Simulation summary

Crystal  Space group  Case  Functional  Remark  Result  lab value
Nb2Ti3N5  Immm  -  GGA-PBE  -  cell volume per atom 10 Å³ per atom  -
CaIn2Sn  P4/mmm  -  AM05  -  N(E) within ~0.2 eV of E_F 0.455 states/eV per atom  -
AlN  F-43m  -  r2SCAN0  -  calculated lowest direct bandgap 6.688 eV  AlN (F-43m): smallest direct gap = 5.93 eV (film, spectroscopic ellipsometry)
Mo2SSe3  P-6m2  biaxial ε_∥ = -1%, (0001) plane  GFN1-xTB (tight binding)  doubtful: it relaxed to a cell whose proportions differ from the given one's by over 8%  cell volume per atom 19 Å³ per atom  -
AgNiCu2  Cm  -  GGA-PBEsol  -  density 9.804 g/cc; mean nearest-neighbor separation 2.522 Å; a 8.571 Å; lattice parameter b 2.655 Å; c 4.465 Å; lattice angle β of the conventional cell 101.7 degrees  -
Li2Ga  P-62m  -  PET-OMat-S (machine-learned potential)  -  cell volume per atom 16 Å³ per atom  Li2Ga (Cmcm): volume = 15.83 Å³/atom (diffraction)
Ni2CN  P4/mmm  -  vdW-DF-C09  -  lowest zone-center optical phonon frequency (negative if imaginary) -367.7 cm^-1  -
In5GaP2Sb4  Cm  biaxial ε_∥ = -1%, (001) plane  GGA-PBE  -  cell volume per atom 31 Å³ per atom  -
VIr3  Pm-3m  -  GGA-PBEsol  -  stiffness matrix element C44 290.1 GPa; Poisson's ratio (Hill) 0.228; aggregate compressional wave velocity V_P 5.924 km/s; polycrystalline transverse sound velocity 3.515 km/s; Debye characteristic temperature from elastic data 484.9 K  -
CsF  F-43m  -  PBE+SOC  -  polycrystalline transverse sound velocity 0.950 km/s; Debye characteristic temperature from elastic data 97.54 K  CsF (Fm-3m): Debye temperature = 245 K (from measurements near half the Debye temperature)
ThAl2C  R-3m  -  GGA-PBEsol  doubtful: it relaxed to a cell whose proportions differ from the given one's by over 8%  cell volume per atom 19 Å³ per atom  -
Ba2BiNbO6  P4/mmm  in the Sr2BiNbO6 lattice  GGA-PBE  -  mean nearest-neighbor separation 2.246 Å; ⟨d⟩ from the Ba site to its 12 NNs 3.022 Å  -
In6N5P  P3m1  +1.6% biaxial strain in the (0001) plane  GFN1-xTB (tight binding)  -  strain-induced change in total energy 3.314 meV/atom; average in-plane normal stress (+ tensile, − compressive) 1.784 GPa  -
TiSSe  -  two-dimensional (2D) nanosheet  GGA-PBEsol  -  N(E) within ~0.2 eV of E_F 0.280 states/eV per atom  -
Ba2NdSbO6  R-3  -1.2% uniaxial deformation along [0001]  GGA-PBEsol  -  mean strain normal to the load axis 0.354 %  -
LaLuFe2O6  R32  -  HSE03  -  maximum atom-resolved spin moment 3.963 μB  -
Au3Ag2Cu2Al2  P3m1  at 4.5 GPa  EAM (force field)  -  cell volume per atom 15 Å³ per atom  -
AgScO2  I41/amd  -  GGA-PBEsol  -  density 6.248 g/cc; mean nearest-neighbor separation 2.127 Å; a 4.379 Å; c 10.24 Å; ⟨d⟩ from the Ag site to its 4 NNs 2.240 Å  -
TiZr2S6  -  two-dimensional (2D) nanosheet, uniaxial strain ε_yy = +1.2%, y in-plane and ⊥ shortest lattice vector  r²SCAN  -  electron affinity (EA) 5.6 eV  -
Ba2SrTi3O9  Cmmm  -2.4% uniaxial deformation along [010]  GGA-PBE  -  a 5.674 Å; lattice parameter b 16.52 Å; c 4.021 Å; density 5.726 g/cc; mean nearest-neighbor separation 2.132 Å; d_min(Ba–first shell) 2.759 Å  -
Ag3Sb  Pm-3m  -  GGA-PBE  -  enthalpy of formation 0.0 eV atom⁻¹  Ag3Sb (phase not stated): formation enthalpy = -23 kJ/mol (298 K)
Pb3S2Te  I4/mmm  -1.5% uniaxial deformation along [001]  PET-OMat-S (machine-learned potential)  -  strain-induced change in total energy 2.423 meV/atom; uniaxial stress σ (positive in tension) -1.757 GPa  -
HfSSe  -  two-dimensional (2D) nanosheet  GGA-PBEsol  -  average in-plane Young's modulus Y_2D 74.67 N/m  -
2H-WSe2  -  biaxially strained by +2.4% in the (0001) plane, cell otherwise fixed  PBE+D3(BJ)  -  calculated electronic band gap 0.9 eV  WSe2 (P63/mmc): band gap = 1.2 eV (n-type)
AlIn3O6  Cm  -  GGA-PBEsol  -  density 6.385 g/cc; mean nearest-neighbor separation 1.994 Å; a 11.74 Å; lattice parameter b 3.198 Å; c 6.680 Å; lattice angle β of the conventional cell 104.2 degrees  -
Bi2Te2Se  -  two-dimensional (2D) nanosheet, +0.8% equibiaxial in-plane strain  GGA-PBEsol  -  electron affinity (EA) 4.7 eV  -
ZrTi2N3  P-3m1  biaxial ε_∥ = -3%, (10-10) plane  GGA-PBEsol  -  cell volume per atom 10 Å³ per atom  -
Ta2WVP4  P3m1  -  GGA-PBEsol  -  density 10.27 g/cc; mean nearest-neighbor separation 2.445 Å; a 3.228 Å; c 12.90 Å; ⟨d⟩ from the V site to its 6 NNs 2.384 Å  -
HfPt2S6  C2/m  -  PBE+D3(BJ)  -  ⟨d⟩ from the S site to its 3 NNs 2.450 Å  -
LiAgCl2  R-3m  +0.8% uniaxial deformation along [1-100]  optB88-vdW  -  cell volume per atom 20 Å³ per atom  -
YScIn2N4  P4/mmm  -  GGA-PBEsol  -  cell volume per atom 13 Å³ per atom  -
Ta2NbN3  P-62m  -  MACE-MPA-0 (machine-learned potential)  -  cell volume per atom 11 Å³ per atom  -